At the B3PW91 level, MgCdTe2 (P-4m2) shows a calculated band gap of 2.6 eV.
According to B3PW91, CuAgZnSiTe4 (I-4, #82) has a calculated band gap of 1.3 eV.
According to DFT-LDA, intermetallic TiAgCu2 (I4/mmm, #139) (same cell size and shape as TiRhCu2) has a calculated band gap of 0.0 eV.
According to r2SCAN+D3(BJ), MgCuZn2Se4 (magnesium copper zinc selenide) (I-42m, #121) has a calculated band gap of 0.0 eV.
At the r²SCAN level, Sr2ZnN2 (C2/m) shows a calculated band gap of 0.6 eV.
At the r²SCAN level, Na2GeN2 (I4/mmm, #139) (biaxial ε_∥ = +1.5%, (100) plane) shows a calculated band gap of 0.8 eV.
At the r2SCAN0 level, ScAsSe3 (P21/m, #11) shows a calculated band gap of 2.0 eV.
According to WC, LuLaC2 (lutetium lanthanum carbide) (R-3m, #166) (same cell size and shape as LuLaO2) has a calculated band gap of 0.0 eV.
According to r²SCAN, NiAs-type RhBi has a calculated band gap of 0.0 eV. Experimentally, RhBi (P63/mmc) has a band gap of 0 eV (B8_1, a metal, no gap).
At the evGW0@r2SCAN level, In2GaP2Sb (I-4m2) (at 1 GPa) shows a calculated band gap of 0.9 eV.
At the M08-HX level, GaAlSb2 (P3m1) (+1% uniaxial strain along [0001]) shows a calculated band gap of 3.2 eV.
At the r2SCANh level, indium(II) sulfide (InS) (P-6m2, #187) shows a calculated band gap of 1.8 eV. Measurements on InS (Pnnm) find a band gap of 1.9 eV (single crystal, 300 K, optical measurements).
At the HSE level, Ag3CeBi2 (P-3m1) shows a calculated band gap of 0.0 eV.
At the HSE12 level, NiAl2S4 (nickel aluminum sulfide) (C2/m, #12) shows a calculated band gap of 2.8 eV.
At the GGA-PBEsol level, LiLuC2O6 (R-3, #148) shows a calculated band gap of 4.5 eV.
At the r²SCAN level, Ag2ZnSiS4 (I-4, #82) shows a calculated band gap of 2.1 eV. Measurements on Ag2ZnSiS4 (Pc) find an optical gap of 3.28 eV.